DFT results

* SnSi4C5 in P3m1: DFT (PBE) computed VBM–CBM gap 0.87 eV
* Cs2SnPbCl3Br3 in Pm, No. 6, pressure: 3 GPa: DFT-LDA conduction-band effective mass 0.21 m_0
* Ti3Nb2N5 in R-3m, No. 166, +1.2% [11-20]/[0001] shear strain: DFT-LDA density of states within about 0.2 eV of the Fermi energy 0.412 states/eV per atom, energy difference ΔE with respect to the unstrained lattice 1.053 meV per atom, tangential stress 2.914 GPa
* ordered In0.5Ga0.5P in P3m1, No. 156: GW (G0W0@PBE) computed VBM–CBM gap 1.39 eV; vs experimental value: In0.5Ga0.5P (phase not stated): band gap = 1.83 eV (p-type)
* PbBi2Te4 in I-4m2: DFT (PBE) ΔEf -0.16 eV per atom; vs experimental value: PbBi2Te4 (R-3m): formation enthalpy = -168.5 kJ/mol (298 K)
* PtS2 in P-3m1, No. 164: PBE+D3(BJ) mean atomic volume 17.3 Å³ per atom; vs experimental value: volume = 18.26 Å³/atom (diffraction)
* SnSiTe in P4/nmm, No. 129, (001) plane strained biaxially by +1.6%: r2SCAN+rVV10 (remark: doubtful) energy difference ΔE with respect to the unstrained lattice 5.529 meV per atom
* CrTeMo2O12 in I4mm, No. 107: PET-OMAD-S (machine-learned potential) (remark: without LO-TO splitting) highest optical phonon frequency at Γ 1016 cm-1
* Au2PbP2 in Cmcm, No. 63: DFT (PBE) d_max from P to its first coordination shell 2.372 angstrom
* ordered Hf0.5Ti0.5O3, nanosheet: DFT (PBEsol) computed VBM–CBM gap 1.98 eV
* PbSi4Ge5 in I-4m2, -1% biaxial strain in the (001) plane: PET-OMAD-S (machine-learned potential) mean atomic volume 22.8 Å³ per atom
* NiAgCu in I4mm, No. 107, pressure: 3 GPa: PET-OMat-S (machine-learned potential) mean atomic volume 13.1 Å³ per atom
* Y2PbTiO6 in R32, No. 155: DFT (r2SCAN) conduction-band effective mass 2.36 m_0
* TiC in P63/mmc, No. 194: DFT (PBE) density of states within about 0.2 eV of the Fermi energy 0.130 states/eV per atom
* ordered Mg0.5Zn0.5Cl2 in C2/m, No. 12, (100) plane strained biaxially by -1.6%: PBEsol+D3 (remark: doubtful) conduction-band effective mass 0.41 m_0
* anatase TiO2 in I41/amd, No. 141: GFN1-xTB (tight binding) total energy with respect to the rutile-type structure 69.39 meV per atom